Computed values

Calculations on Ba6O8Sn [Fm-3m, #225] (fixed Sr6SnO8 cell) with DFT-PBEsol yield a computed band gap of 1.3 eV.
With DFT-PBEsol, we obtain for chalcopyrite AGS (under biaxial strain of +1.2% in the (100) plane) a computed band gap of 0.9 eV. When unstrained AgGaS2 (chalcopyrite, I-42d) is measured, the band gap is 2.7 eV (298 K).
Calculations on O4Pb2V [I4/mmm, #139] with optB86b-vdW yield a computed band gap of 0.0 eV.
Calculations on ordered GeSe0.25S0.75 [Pm, #6] (Pm chemical order, 33% hetero-pairs) with hybrid DFT (HSE06) yield a computed band gap of 1.0 eV.
With DFT-PBEsol, we obtain for Co4RhNiAl6 [Imm2] (+1% uniaxial strain along [001]) a computed band gap of 0.0 eV.
Calculations on Al2LaLuO6 [P4/mmm, #123] with hybrid DFT (HSE06) yield a computed band gap of 4.7 eV.
Calculations on Br6PdS2 [P-1, #2] with DFT (LDA) yield a computed band gap of 1.0 eV.
Calculations on nevskite (bismuth monoselenide) [P-3m1, #164] (sheared by +3% between the [11-20] and [0001] axes) with DFT (r2SCAN) yield a computed band gap of 0.0 eV.
Calculations on Ge4Pt4Zr3 [Immm, #71] (fixed Zr3Ni4Ge4 cell) with SOGGA yield a computed band gap of 0.0 eV.
With HSE06+D3(BJ), we obtain for C2H6Hg2O6S2 [C2/c] (at 3 GPa) a computed band gap of 4.3 eV.
With hybrid DFT (HSE06), we obtain for Ga7As3Sb4 [R3] a computed band gap of 0.9 eV.
Calculations on Mg2P2Pd5 [P4/mmm, #123] with DFT (LDA) yield a computed band gap of 0.0 eV.
Calculations on As4Ba2In2Sr [C2/m, #12] (under biaxial strain of +1.6% in the (001) plane) with hybrid DFT (HSE06) yield a computed band gap of 0.7 eV.
With DFT-PBEsol, we obtain for BaFeLaO6Ta [Cm, #8] (fixed BaLaFeBiO6 cell) a computed band gap of 0.0 eV.
With DFT (r2SCAN), we obtain for wurtzite indium(III) phosphide (sheared by +0.75% between the [0001] and [1-100] axes) a computed band gap of 1.1 eV. As measured, InP (P63mc) has a band gap of 1.42 eV (nanostructure, 300 K, photoluminescence).
With TASK, we obtain for CGaV2 [P63/mmc, #194] a computed band gap of 0.0 eV.
With DFT (r2SCAN), we obtain for Sr2NCl [Fd-3m] a computed band gap of 1.7 eV.
With DFT (r2SCAN), we obtain for IrCuZnGa [I-4m2] (+2.4% biaxial strain in the (001) plane) a computed band gap of 0.0 eV.
With MS-PBEl, we obtain for NbVB2 [Amm2] a computed band gap of 0.0 eV.
Calculations on SrBaSb [I4/mmm] with mBEEF yield a computed band gap of 0.0 eV.
With vdW-DF2, we obtain for TaTiW2 [Fm-3m] a computed band gap of 0.0 eV.
Calculations on AlB2-type titanium diboride [P6/mmm, #191] (uniaxial strain ∥ [11-20]: +1.2%) with BLYP yield a computed band gap of 0.0 eV. Measurements on unstrained TiB2 (P6/mmm) find a band gap of 0 eV (a metal, no gap).
With hybrid DFT (HSE06), we obtain for GaBiTa2O8 [Cm] (on the lattice of InGaTa2O8) a computed band gap of 3.8 eV.
Calculations on AlB6Sb7 [R3, #146] with hybrid DFT (HSE06) yield a computed band gap of 1.2 eV.